Formula  Symmetry  System  Functional  Remark  Valence band maximum below the vacuum level [eV]  experiment
SrCu$_{2}$O$_{3}$  Pmmn, #59  (100) face, d$_{slab}$ = 8.0 Å  PBE  -  4.2  -
Sb2Se3  Pnma  sheet, 2 layers  r²SCAN  -  5.1  Sb2Se3 (orthorhombic, Pbnm setting, Pnma): ionisation energy = 5.13 eV ((100) face, XPS valence band edge and secondary electron cut-off)
ordered GaSe$_{0.5}$S$_{0.5}$  R3m, #160  2D form, 3-layer slab  PBE+D3  doubtful  5.1  -
chalcostibite CuSbS$_{2}$  -  (100) face, d$_{slab}$ = 12.0 Å  PBE  -  5.1  CuSbS2 (Pnma): ionisation energy = 4.98 eV (XPS)
low quartz (SiO$_{2}$)  -  (0001) face, d$_{slab}$ = 5.5 Å  PBEsol  -  8.3  SiO2 (amorphous): ionisation energy = 9.4 eV
InI  Cmcm, #63  (001) face, d$_{slab}$ = 7.0 Å  PBE  -  5.2  -
Na$_{2}$HgO$_{2}$  -  thin (110)-oriented layer, thickness ≈ 7 Å  LAK  -  5.1  -
beta-GeTe  -  (100) face, d$_{slab}$ = 6.0 Å  PBEsol+SOC  -  4.0  -
CdPbSSe  R3m, #160  (11$\bar{2}$0) face, d$_{slab}$ = 6.1 Å  PBEsol  -  5.2  -
LiCuCl$_{2}$  P3m1, #156  (11$\bar{2}$0) face, d$_{slab}$ = 5.8 Å  PBEsol+D3(BJ)  -  4.7  -
scheelite-type YAsO$_{4}$  I4$_{1}$/a, #88  (001) face, d$_{slab}$ = 11.1 Å  r²SCAN  -  7.7  -
rutile GeO$_{2}$  -  (100) face, d$_{slab}$ = 11.1 Å  PBEsol  -  8.4  -
ε-GaTe  P-6m2  sheet, 2 layers  r2SCAN+D4  doubtful  5.0  GaTe (C2/m): ionisation energy = 4.95 eV
GeSi$_{2}$N$_{4}$  P2$_{1}$/m, #11  (010) face, d$_{slab}$ = 4.5 Å  revTPSS  -  5.9  -
MgNb2O5  Cmcm  (001) surface, 4.9 Å film  PBEsol  -  5.1  -
ZrTiO4  Pmn21  (100) surface, 7.8 Å film  PBE  -  7.3  -
ordered In$_{0.5}$Ga$_{0.5}$S  P$\bar{3}$m1, #164  2D form, 2-layer slab  r2SCAN+D4  -  6.1  -
monoclinic Cu$_{2}$SnS$_{3}$  -  (010) face, d$_{slab}$ = 17.1 Å  HSE03  -  5.5  Cu2SnS3 (Cc): ionisation energy = 5.18 eV (powder, photoemission yield spectroscopy)
In$_{2}$AlSb$_{2}$As  P3m1, #156  (11$\bar{2}$0) face, d$_{slab}$ = 6.6 Å  r2SCAN+rVV10  -  5.1  -
PbSnSSe  R3m, #160  (11$\bar{2}$0) face, d$_{slab}$ = 8.5 Å  PBE  -  4.5  -
MoS2  -  neutral Mo vacancy in a sheet, 36-atom cell  PBEsol  -  5.7  -
ordered Mg$_{0.25}$Zn$_{0.75}$O  R3m, #160  (11$\bar{2}$0) face, d$_{slab}$ = 4.8 Å  PBEsol  -  5.7  -
Cd2ZnSeTe2  P3m1  (11-20) surface, 4.4 Å film  PBEsol  -  5.5  -
ordered Si$_{0.5}$Sn$_{0.5}$  Amm2, #38  (010) face, d$_{slab}$ = 15.0 Å, hydrogen termination  r2SCAN+D3(BJ)  -  4.1  -
hexagonal Na3Sb  P63/mmc  (0001) surface, 14.3 Å film  PBE+D3  -  2.3  Na3Sb (P63/mmc): ionisation energy = 3.1 eV (film, photoelectric threshold energy, photoemission threshold)
Sb$_{2}$Te$_{3}$  R$\bar{3}$m, #166  2D form, 1L  HSE06  -  5.1  -
ordered Si$_{0.5}$Ge$_{0.25}$Sn$_{0.25}$  R3m, #160  (11$\bar{2}$0) face, d$_{slab}$ = 4.1 Å, hydrogen termination  PBE  -  5.0  -
perovskite BaZrS$_{3}$  Pnma, #62  (100) face, d$_{slab}$ = 10.6 Å  r²SCAN  -  6.0  -
CuPt-ordered In$_{0.5}$Ga$_{0.5}$As  -  (11$\bar{2}$0) face, d$_{slab}$ = 6.2 Å  RPBE  -  4.8  -
GeTiO$_{3}$  R$\bar{3}$, #148  2D form, 2-layer slab  rev-vdW-DF2  -  5.5  -
ordered Ga$_{0.5}$Al$_{0.5}$P  P3m1, #156  (11$\bar{2}$0) face, d$_{slab}$ = 9.6 Å  HSE06@PBE  -  6.1  -
BiSbS$_{3}$  R3m, #160  2D form, 1L  HSE06@PBE  doubtful  6.5  -